Calculated properties

## β-V₂N, under uniaxial strain of +1% in the [112̄0] direction
revPBE results
density of states within about 0.2 eV of the Fermi energy: 0.552 states/eV per atom

## monoclinic ordered GeS₀.₅Te₀.₅ in #8, uniaxial [100] strain of +2.4%, laterally clamped
DFT-PBE results
strain energy E_s: 1.546 meV/atom
applied uniaxial stress (σ > 0 for tension): 0.794 GPa

## Au3Cu in Pm-3m, +1% biaxial strain in the (001) plane
PET-OMat-S (machine-learned potential) results
cell volume per atom: 16.5 Å³/atom
experiment: unstrained Au3Cu (Pm-3m): volume 17.07 Å³/atom (diffraction)

## AgGaZr2O6 in P4/mmm
MACE-MPA-0 (machine-learned potential) results
ΔE_f: -2.05 eV atom⁻¹

## beta-NiZn in #221, under uniaxial strain of -1.2% in the [001] direction
DFT-PBE results
density ρ: 8.555 g/cm^3
mean NN distance: 2.501 angstrom
d_min(Ni–first shell): 2.501 angstrom
maximum distance from Ni to its first-shell neighbors: 2.501 angstrom

## HfTa2Mn2Ga6 in Pmmn
DFT-PBE results
net spin moment: 0.38 μ_B/atom

## hexagonal In₂GaAlS₆ in #187
HSE06@PBE results
calculated E_g^dir: 1.312 eV

## monoclinic InGa₂Al₃N₆ in #8
DFT-PBE results
average electron effective mass: 0.21 m₀

## monoclinic La₈N₄S₃Se₃ in #6, -2.25% equibiaxial strain in (001)
HSE06@PBE results
calculated band gap: 1.81 eV

## GaSb, lattice fixed to that of AlSb
PET-MAD-S 1.6 (machine-learned potential) results
remark: without LO-TO splitting
highest phonon wavenumber at q = 0 (without LO–TO splitting): 215 cm⁻¹
experiment: GaSb (F-43m): highest zone-centre phonon 226 cm⁻¹ (by Raman scattering, on a bulk sample)

## GeSi3 in Cm
PBE0 results
calculated E_g^dir: 1.655 eV

## Ruddlesden-Popper Ba₂ZrS₄, -0.5% equibiaxial strain in (001)
PET-OMAD-S (machine-learned potential) results
remark: without LO-TO splitting
highest phonon wavenumber at q = 0 (without LO–TO splitting): 379 cm⁻¹

## hexagonal Ca₂AgAuP₂ in #187
DFT-PBE results
cell volume per atom: 21.2 Å³/atom

## monoclinic BaSn₃O₄ in #8
vdW-DF-cx results
cell volume per atom: 17.9 Å³/atom

## tetragonal ordered GaP₀.₇₅As₀.₂₅ in #115, (001)-plane biaxial strain: -2.4%, cell clamped out of plane
GFN1-xTB (tight binding) results
remark: without LO-TO splitting
highest phonon wavenumber at q = 0 (without LO–TO splitting): 364 cm⁻¹

## CdI2-type MgI2 in P-3m1, +2% biaxial strain in the (0001) plane, other dimensions held
DFT-PBE results
calculated E_g^dir: 3.520 eV